Calculated properties

tetragonal Cd₂GeSiP₄ (space group #82) was studied in a fit to the RPA's screening (on r2SCAN's bands), where its range-separation parameter equals 1.23 Å⁻¹.
orthorhombic Ca₄Mn₂O₇ (space group #64) was studied in r2SCAN, where its site magnetic moment (max.) equals 2.91 μB, its μ_0M equals 0.00 T and its energy of the lowest non-ferromagnetic order relative to the ferromagnetic state equals -110 meV per magnetic atom.
Within vdW-DF3-opt2, tetragonal Nb₃Te₂ (space group #139) is found to have an energy of exfoliation of 29.6 meV/Å^2.
Li at an interstitial site in triclinic Sc₄Ti₃O₁₂ (space group #2) was studied in the study of a defect in HSE06 (with r2SCAN's lattice and size correction), where its donor ionisation energy E_C − E_D calculated with HSE06 equals 0.91 eV and its deepest defect energy level above the VBM or below the CBM, whichever is closer (DFT-HSE06) equals 0.91 eV.
Within HSE06, ScSbSe3 (space group R3m) is found to have a calculated E_gap of 1.11 eV.
Within the study of doping limits (r2SCAN+rVV10, against HSE06's band edges), monoclinic Cu₂Ga₂Te₃Se (space group #5) is found to have an n-type doping limit below the CBM of 0.69 eV and a Fermi-level limit for hole doping, measured upward from the top of the valence band of -0.35 eV.
The (010) surface of HfNbB3 (space group Cmcm) was studied in r2SCAN, where its WF equals 3.97 eV.
Within r2SCAN, triclinic Sc₈V₇WO₃₂ (space group #1) is found to have a compression modulus of 159 GPa.
cubic LiSr₄B₃N₆ (space group #229) was studied in r2SCAN, where its elastic shear modulus equals 43 GPa and its elastic modulus (E) equals 109 GPa.
tetragonal Cd₂GeS₄ (space group #121) was studied in a fit to the RPA's screening (on r2SCAN's bands), where its range-separation parameter equals 1.22 Å⁻¹.
Within r2SCAN, tetragonal Cu₃GeSe₄(213) (space group #121) is found to have a surface formation energy of 0.52 J/m².
Within r2SCAN+rVV10, Zn at an interstitial site in cubic In₇AlP₈ (space group #216) is found to have an effective volume of one added zinc atom of 22.3 Å³ and a change in total cell magnetisation on addition of one zinc atom of 0.00 μB.
trigonal Pb₂Sb₂Te₅ (space group #164) was studied in HSE06, where its calculated E_gap equals 0.69 eV.
cubic TaGe(210) (space group #198) was studied in PBEsol, where its WF equals 4.57 eV.
The (010) surface of SmNbO4 (space group C2/c) was studied in HSE06, as a correction to r2SCAN+rVV10 (remark: 4f levels left out), where its IP_HSE06 equals 8.21 eV and its HSE06 electron affinity equals 3.01 eV.
Within r2SCAN, tetragonal Mn₇GeN₂(100) (space group #123) is found to have a H₂ adsorption energy ΔE_ads in the molecular state from r2SCAN of -0.09 eV.
Within HSE06, as a correction to r2SCAN+rVV10, the (111) surface of CsAgTeS3 (space group P213) (remark: from the mean of two faces 1.2 eV apart; about 0.7 eV more on a face of like energy) is found to have a HSE06 ionization potential of the most stable surface of 5.74 eV and a HSE06 electron affinity of 2.61 eV.
Within r2SCAN, Mg(BF4)F (space group C2/c) is found to have an average volume per atom of 11.6 Å3/atom.
Experiment gives SrPbO3 (Pnma) a band gap of 1.76 eV (optical). Within HSE06, orthorhombic perovskite SrPbO₃ is found to have a calculated direct gap E_g^dir of 1.43 eV.
orthorhombic CaRhAs₂ (space group #63) was studied in r2SCAN, where its elastic shear modulus equals 28 GPa and its elastic modulus (E) equals 76 GPa.
Experimentally, SnS (Pnma) has a density of 5.22 g/cm³ (orthorhombic, 298 K). Within vdW-DF-cx, orthorhombic SnS (space group #62) is found to have a ρ_calc of 5.29 g/cm³ and an E_hull (compound itself excluded from the hull) of -116 meV atom⁻¹.
Within r2SCAN+rVV10, cubic Pb₁₅SbSe₁₆ (space group #229) is found to have a formation energy of -0.62 eV per atom.
Within r2SCAN, trigonal CaZrNi₂Si₂ (space group #164) is found to have an average volume per atom of 17.1 Å3/atom.
Experiment gives Ag2S (P21/c) a band gap of 1.0 eV (diffuse reflectance spectroscopy). orthorhombic Ag₂S (space group #63) was studied in HSE06, where its calculated E_gap equals 2.09 eV.
Within r2SCAN+rVV10, Ca2Au2Hg (space group P4/mbm) is found to have a contribution of {001} to the surface area of the equilibrium crystal shape (ECS) of 1 %.
Within r2SCAN, orthorhombic NaCuHf₂Se₅(041) (space group #63) is found to have a surface formation energy of 0.26 J/m².
Within r2SCAN+U, triclinic Mn₂₁O₄₀ (space group #1) is found to have an average volume per atom of 11.0 Å3/atom.
Within r2SCAN, cubic PbPtSe (space group #198) is found to have an average volume per atom of 22.2 Å3/atom.
Within r2SCAN+rVV10, Ag2ZnAlF7 (space group Imma) is found to have a ρ_calc of 5.36 g/cm³, an E_hull (compound itself excluded from the hull) of 2 meV atom⁻¹ and a cohesive energy of the solid of 4.19 eV per atom.
Within r2SCAN, tetragonal ErCu₄P₂ (space group #136) is found to have an average volume per atom of 13.8 Å3/atom.
chalcopyrite CdSnP₂(110) (sites: 1) was studied in RPA, on RPBE's structures, where its RPA adsorption energy of CO equals -0.16 eV.
In experiments on In2Si2O7 (C2/m), the volume is 11.89 Å³/atom (300 K, diffraction). Within r2SCAN, thortveitite-type In₂Si₂O₇ is found to have an average volume per atom of 12.0 Å3/atom.